Compound & Space group & Case & Method & Remark & Result & expt. \\
\hline
SrCaNI & R3m & substitutional Bi impurity at the Ca site (BiCa), 1/7 substitution & DFT-HSE06 & - & calculated widest DOS gap near the Fermi level E$_{F}$ 1.292 eV; calculated energy gap between occupied and unoccupied states 0.974 eV; total spin magnetic moment of the cell 1 Bohr magnetons; highest spin moment of any atom 0.121 Bohr magnetons & - \\
InNbO$_{4}$ & P2/c & substitutional Pt impurity at the In site (PtIn), 1/8 substitution & DFT (LDA) & doubtful & calculated widest DOS gap near the Fermi level E$_{F}$ 1.306 eV & - \\
H2InPO5 & P-1 & - & RS-DDH & - & calculated widest DOS gap near the Fermi level E$_{F}$ 7.284 eV; calculated energy gap between occupied and unoccupied states 7.284 eV & - \\
SrAgTeF & P4/nmm & - & DFT-HSE06 & - & calculated widest DOS gap near the Fermi level E$_{F}$ 2.233 eV; calculated energy gap between occupied and unoccupied states 2.233 eV & - \\
K$_{2}$MgCl$_{2}$I$_{2}$ & I4/mmm & substitutional Te impurity at the Cl site (TeCl), 1/10 substitution & r²SCAN+rVV10 & - & calculated widest DOS gap near the Fermi level E$_{F}$ 2.534 eV; calculated energy gap between occupied and unoccupied states 0.976 eV & - \\
Sr$_{2}$SnO$_{4}$ & Pbam & - & evGW0@PBEsol & - & calculated widest DOS gap near the Fermi level E$_{F}$ 4.258 eV; calculated energy gap between occupied and unoccupied states 4.258 eV & Sr2SnO4 (Cmce): optical gap 4.6 eV (roughly, at an unstated temperature, by optical absorption) \\
Ba$_{3}$SmInS$_{6}$ & R$\bar{3}$c & - & DFT-HSE06 & doubtful & calculated widest DOS gap near the Fermi level E$_{F}$ 2.182 eV; calculated energy gap between occupied and unoccupied states 2.182 eV & - \\
ordered Cd$_{0.25}$Zn$_{0.75}$S$_{0.75}$Te$_{0.25}$ & Cm & - & DFT-HSE06 & - & calculated widest DOS gap near the Fermi level E$_{F}$ 1.215 eV; calculated energy gap between occupied and unoccupied states 1.215 eV & - \\